Calculated properties

PET-OMat-S (machine-learned potential) run on trigonal Al3PSb2 (P3m1, trigonal) finished: bulk modulus = 56 GPa
HSE06@PBE run on MgZnW2O8 (P2) finished: calculated minimum direct band gap = 4.942 eV
DFT-PBEsol run on orthorhombic TaScO4 (Cmc21, orthorhombic), biaxially strained by +3% in the (001) plane finished: E_strain = 20.51 meV per atom, direction-averaged in-plane stress σ_ip (positive for tension) = 8.992 GPa
DFT (LDA) run on trigonal ordered In0.5Al0.5N (P3m1, trigonal), biaxially strained by -1.5% in the (0001) plane finished: atomic volume = 12.4 A^3/atom
DFT-PBE run on GaTe, sheet finished: calculated minimum direct band gap = 1.694 eV
HSE06@PBE run on monoclinic BaSeTe (Cc, monoclinic) finished: calculated minimum direct band gap = 1.145 eV
CHGNet 0.3.0 (machine-learned potential) run on GeSi5N8 (Pm) finished: atomic volume = 11.0 A^3/atom
rSCAN run on orthorhombic ordered Sn0.5Ge0.5 (Pmna, orthorhombic) finished: electronic DOS in a window of about ±0.2 eV centered on the Fermi energy = 0.068 states/eV per atom
GFN1-xTB (tight binding) run on tetragonal SnSi2Ge3 (I-4m2, tetragonal) finished: elastic constant C44 = 35.99 GPa
optB88-vdW run on LaYO3 (P3m1) finished: lowest zone-center optical phonon frequency (negative if imaginary) = 119.3 cm⁻¹
DFT-PBEsol run on chalcopyrite GaCuSe2 (I-42d, tetragonal), under 4 GPa pressure (remark: without LO-TO splitting) finished: ω_max(Γ) = 264 cm⁻¹; vs measured: GaCuSe2 (I-42d) at ambient pressure: highest zone-centre phonon 257 cm⁻¹ (polarised infrared reflectivity)
rev-vdW-DF2 run on trigonal TiW3S5Se3 (P3m1, trigonal) finished: atomic volume = 19.2 A^3/atom
DFT-PBE run on monoclinic ZrO2, (100) plane strained biaxially by +1.6%, remaining dimensions unchanged (remark: doubtful) finished: directionally averaged hole effective mass (harmonic mean) = 3.140 m0
DFT-r2SCAN run on rock-salt TaC (Fm-3m) (remark: without LO-TO splitting) finished: ω_max(Γ) = 524 cm⁻¹
DFT (LDA) run on LaSc3B4O12 (R32), on the lattice of LaFe3B4O12 finished: calculated minimum direct band gap = 4.721 eV
rigid-ion Morse (force field) run on rhombohedral AlScO3 (R32, rhombohedral), biaxially strained by +2% in the (0001) plane finished: E_strain = 10.78 meV per atom, direction-averaged in-plane stress σ_ip (positive for tension) = 8.375 GPa
DFT-PBE run on RuNi3Si8 (Cmmm) finished: E_form = -0.36 eV/atom
PBE0@PBE run on orthorhombic Ta2O5 (Pmmn, orthorhombic) finished: calculated minimum direct band gap = 5.204 eV; vs measured: Ta2O5 (Amm2): band gap 4.0 eV (powder, diffuse reflectance)
PET-OMAD-S (machine-learned potential) run on trigonal Pb3S2Se (P-3m1, trigonal) finished: lowest zone-center optical phonon frequency (negative if imaginary) = 42.49 cm⁻¹
DFT-PBEsol run on MgCd3Hg3Te7 (R3m) finished: unit-cell edge length a = 4.601 Å, length of lattice vector c = 78.50 Å, density ρ = 6.427 g cm⁻³, nearest-neighbor distance averaged over all atoms = 2.810 Å, minimum first-shell distance around Hg = 2.817 Å, maximum first-shell bond length around mercury = 2.830 Å
PET-OMAD-S (machine-learned potential) run on rhombohedral ordered HgS0.5Se0.25Te0.25 (R3m, rhombohedral) finished: Hill-averaged shear modulus G_H = 13.42 GPa, Young's modulus (Voigt–Reuss–Hill average) = 36.94 GPa, elastic constant C11 = 70.85 GPa, elastic constant C12 = 39.88 GPa, elastic constant C13 = 34.96 GPa, elastic constant C33 = 85.19 GPa
rev-vdW-DF2 run on hexagonal SiC (P-6m2, hexagonal), uniaxially strained by -2% along [1-100] (remark: without LO-TO splitting) finished: ω_max(Γ) = 1023 cm⁻¹; vs measured: unstrained SiC (3-layer polytype, F-43m): highest zone-centre phonon 795 cm⁻¹ (Raman)
DFT-PBEsol run on cubic Cu2O (Pn-3m, cubic), uniaxially strained by +1.5% along [110] finished: density ρ = 6.197 g cm⁻³, nearest-neighbor distance averaged over all atoms = 1.840 Å, minimum first-shell distance around Cu = 1.839 Å, maximum first-shell bond length around copper = 1.841 Å, mean ε_trans = -0.743 %; vs measured: unstrained Cu2O (Pn-3m): density 6 g/cm³ (293 to 298 K)
r2SCAN+SOC run on hexagonal ZrMoN2 (P-6m2, hexagonal) finished: electronic DOS in a window of about ±0.2 eV centered on the Fermi energy = 0.359 states/eV per atom